Computed values

Within HSE06, Ag1 Ca3 S8 Y3 in R-3m is found to have a calculated maximum bandgap in the neighbourhood of the Fermi energy of 1.103 eV and a calculated highest occupied to lowest unoccupied eigenvalue gap of 1.103 eV. Within r²SCANh, Co incorporated on the Ru sublattice in O7 Ru1 Y3 in C2221 (substitution level 1/4) (remark: not the ground state; doubtful) is found to have a calculated maximum bandgap in the neighbourhood of the Fermi energy of 1.274 eV. Measurements on ScVO4 (I41/amd) find an optical gap of 3.49 eV (77 K, lowest band of the luminescence excitation spectrum). zircon-type ScVO4 in I41/amd was studied in LDA, where its calculated maximum bandgap in the neighbourhood of the Fermi energy equals 2.608 eV and its calculated highest occupied to lowest unoccupied eigenvalue gap equals 2.608 eV. wolframite-type ScTaO4 was studied in evGW0@r²SCAN, where its calculated maximum bandgap in the neighbourhood of the Fermi energy equals 6.337 eV and its calculated highest occupied to lowest unoccupied eigenvalue gap equals 6.337 eV. Within r2SCAN, Ga1 N1 O1 Zn1 in Pca21 is found to have a calculated maximum bandgap in the neighbourhood of the Fermi energy of 1.724 eV and a calculated highest occupied to lowest unoccupied eigenvalue gap of 1.724 eV. S substituting for O (6-fold site) in Fr3MnO4 in Imm2 (1 in 16) was studied in r2SCAN, where its calculated maximum bandgap in the neighbourhood of the Fermi energy equals 1.356 eV and its calculated highest occupied to lowest unoccupied eigenvalue gap equals 1.356 eV. Within HSE06, Nb incorporated on the In sublattice (site 2 of 2) in monoclinic InVO4 in C2/m (substitution level 1/4) is found to have a calculated maximum bandgap in the neighbourhood of the Fermi energy of 1.996 eV, a calculated highest occupied to lowest unoccupied eigenvalue gap of 1.509 eV, a net spin magnetic moment per cell of 2 Bohr magnetons and a largest local magnetic moment (spin contribution) of 0.707 Bohr magnetons. Mn substituting for Co (site 1 of 2) in YCo3O6 in C2/m (1 in 9) was studied in r2SCAN, where its calculated maximum bandgap in the neighbourhood of the Fermi energy equals 0.781 eV and its calculated highest occupied to lowest unoccupied eigenvalue gap equals 0.529 eV.